{"formula": "Mn5Pd", "sg": "P-62m", "xc": "SevenNet-l3i5 (machine-learned potential)", "remark": "without LO-TO splitting", "highest zone-center phonon frequency [cm⁻¹]": 294}
{"formula": "Cl8Hg2K2Pd", "sg": "C2/m", "case": "+1.5% (100) biaxial strain", "xc": "CHGNet 0.3.0+D3(BJ) (machine-learned potential)", "remark": "doubtful: it relaxed to a cell whose proportions differ from the given one's by over 8%", "volume [Å³ per atom]": 27}
{"formula": "B2PbS4", "sg": "I422", "xc": "TASK", "remark": "doubtful", "hole mass (harmonic mean over directions) [m_e]": 0.613}
{"formula": "monoclinic tungsten violet oxide", "case": "+0.75% (001) biaxial strain", "xc": "PET-MAD-S 1.6 (machine-learned potential)", "energy relative to the unstrained cell [meV/atom]": 1.933, "mean in-plane stress, positive in tension [GPa]": 3.108}
{"formula": "BiCa2NbO6", "sg": "C2/m", "xc": "OFR2", "volume [Å³ per atom]": 14}
{"formula": "Te4Ti3", "sg": "P63/m", "xc": "DFT-HSE06", "formation energy [eV per atom]": -0.8}
{"formula": "ClCrMoS4", "sg": "P4/nmm", "xc": "r²SCAN+rVV10", "volume [Å³ per atom]": 24}
{"formula": "ordered Mg0.5Hg0.5S", "sg": "Cm", "case": "-1% (001) biaxial strain", "xc": "DFT-HSE06", "calculated smallest direct gap [eV]": 2.078, "energy relative to the unstrained cell [meV/atom]": 1.041, "mean in-plane stress, positive in tension [GPa]": -0.694}
{"formula": "GeO7Sr3Ti", "sg": "I4mm", "case": "using the Sr3TiSnO7 cell parameters", "xc": "DFT-HSE06", "mean electron effective mass [electron masses]": 0.66}
{"formula": "Hf2Zr2Se7Te", "sg": "Cm", "case": "at 3 GPa", "xc": "r²SCAN+D3(BJ)", "volume [Å³ per atom]": 24}
{"formula": "HNaTe", "sg": "P4/nmm", "xc": "rev-vdW-DF2", "formation energy [eV per atom]": -0.3}
{"formula": "Au5Ta", "sg": "P-62m", "xc": "revTPSS", "density of states within about 0.2 eV of the Fermi level [states/eV per atom]": 0.379}
{"formula": "AsCHf4", "sg": "I41md", "xc": "DFT (LDA)", "density of states within about 0.4 eV of the Fermi level [states/eV per atom]": 0.462}
{"formula": "Ag4Cu4Ir", "sg": "I4/mmm", "xc": "PET-OMat-S (machine-learned potential)", "elastic constant C44 [GPa]": 56.45, "Poisson's ratio (Hill average)": 0.368, "longitudinal speed of sound in a polycrystal [km/s]": 4.035, "transverse speed of sound in a polycrystal [km/s]": 1.844, "elastic Debye temperature [K]": 252.0}
{"formula": "Ta3MoC4", "sg": "I4/mmm", "xc": "DFT-PBEsol", "volume [Å³ per atom]": 11}
{"formula": "Cr4Al2SiC", "sg": "P-6m2", "case": "at 6 GPa", "xc": "DFT-PBEsol", "change in volume [%]": -3.486}
{"formula": "zinc antimonate", "sg": "C2/m", "case": "using the ZnV2O6 cell parameters", "xc": "DFT-PBEsol", "mean electron effective mass [electron masses]": 0.21}
{"formula": "BaO8Ta3", "sg": "P21/m", "xc": "DFT-r2SCAN", "remark": "doubtful: it includes the strain energy of another functional's geometry", "formation energy [eV per atom]": -3.0}
{"formula": "CdI4Nb", "sg": "C2/m", "xc": "r²SCAN+D3(BJ)", "volume [Å³ per atom]": 34}
{"formula": "2H-niobium disulphide", "xc": "r²SCAN+D3(BJ)", "lattice constant a [Å]": 3.331, "lattice constant c [Å]": 11.93, "density [g/cm³]": 4.550, "mean distance to the nearest neighbour [Å]": 2.470, "shortest distance from S to its first shell of neighbours [Å]": 2.470, "longest distance from S to its first shell of neighbours [Å]": 2.470, "experiment": "a = 3.33, c = 11.95 Å (X-ray diffraction), density 4.41 g/cm³ (hexagonal)"}
{"formula": "Mg4MnPd5", "sg": "P4/mmm", "xc": "DFT (LDA)", "remark": "not the ground state", "net magnetic moment [μB per atom]": 0.4}
{"formula": "HfTiBr6", "sg": "P-31m", "xc": "MGGAC", "remark": "doubtful: the k-mesh, or the interpolation on it, may be too coarse", "net magnetic moment [μB per atom]": 0.1}
{"formula": "C4Ta4W", "sg": "I4/m", "xc": "OFR2", "calculated band gap [eV]": 0.0}
{"formula": "F6GaK2Li", "sg": "Fm-3m", "case": "under 10 GPa", "xc": "vdW-DF3-opt2", "calculated smallest direct gap [eV]": 6.999}
{"formula": "Al6Zr", "sg": "C2/m", "xc": "PET-OMAD-S (machine-learned potential)", "remark": "doubtful: the cell is unstable against strain in DFT", "bulk modulus [GPa]": 70}
{"formula": "beta-yttrium sulfide fluoride", "xc": "DFT-HSE06", "formation energy [eV per atom]": -3.2}
{"formula": "Al3AsSb2", "sg": "Cm", "xc": "AM05", "density of states within about 0.2 eV of the Fermi level [states/eV per atom]": 0.476}
{"formula": "MoRu8", "sg": "I4/mmm", "xc": "DFT-r2SCAN", "elastic constant C33 [GPa]": 473.2, "elastic constant C44 [GPa]": 236.3, "Poisson's ratio (Hill average)": 0.274, "longitudinal speed of sound in a polycrystal [km/s]": 6.773, "transverse speed of sound in a polycrystal [km/s]": 3.781, "elastic Debye temperature [K]": 522.8}
{"formula": "Zr2TiS2Se4", "sg": "P3m1", "case": "-2% biaxial strain in the (0001) plane", "xc": "r²SCAN+D3(BJ)", "strain normal to the (0001) plane [%]": 0.941}
{"formula": "FScSe", "sg": "C2/m", "case": "using the InSeF cell parameters", "xc": "HSE06+D3(BJ)", "calculated smallest direct gap [eV]": 3.523}
{"formula": "Ni2W2Si3Ge", "sg": "P4mm", "xc": "DFT (LDA)", "density of states within about 0.2 eV of the Fermi level [states/eV per atom]": 0.753}
{"formula": "Fe2GeMn2Sc4Si3", "sg": "Pm", "case": "-1.5% (010) biaxial strain", "xc": "DFT-PBEsol", "net magnetic moment [μB per atom]": 0.4}